Compound  Space group  experiment  Method  Remark  Formation energy [eV per atom]
LaIr$_{2}$In$_{2}$  I4/mmm  -  PBEsol  -  -0.40
Ti$_{4}$Co$_{3}$Ni  Amm2  -  HSE06  doubtful: it includes the strain energy of another functional's geometry  -0.18
Hf$_{6}$Nb$_{6}$SnSi$_{3}$  R$\bar{3}$  -  BEEF-vdW  doubtful: it includes the strain energy of another functional's geometry  -0.25
Y5Ta2O12  C2/m  -  PBEsol  -  -3.46
Ni$_{3}$GeSi$_{2}$  P2$_{1}$/m  -  r2SCAN  -  -0.31
chalcopyrite CuGaS$_{2}$  I$\bar{4}$2d  -  MACE-MPA-0+D3(BJ) (machine-learned potential)  -  -0.66
Ta2NbSiC4  P3m1  -  SOGGA  doubtful: it includes the strain energy of another functional's geometry  0.11
K$_{4}$Ba$_{4}$Hg$_{4}$Bi$_{3}$Sb  P$\bar{4}$3m  -  r2SCAN  -  -0.78
Rh$_{3}$Ga  Pmmn  -  HSE06  doubtful: it includes the strain energy of another functional's geometry  -0.43
PdIn  C2/m  PdIn (Pm-3m): formation enthalpy -122.8 kJ/mol (powder, 320 K, liquid-tin solution calorimetry)  PET-OMAD-S (machine-learned potential)  -  -0.52
WMoIrAg  Pmm2  -  PBEsol  -  0.15
ZnInNO  Pmc21  -  PBEsol+D3  doubtful: it includes the strain energy of another functional's geometry  -0.75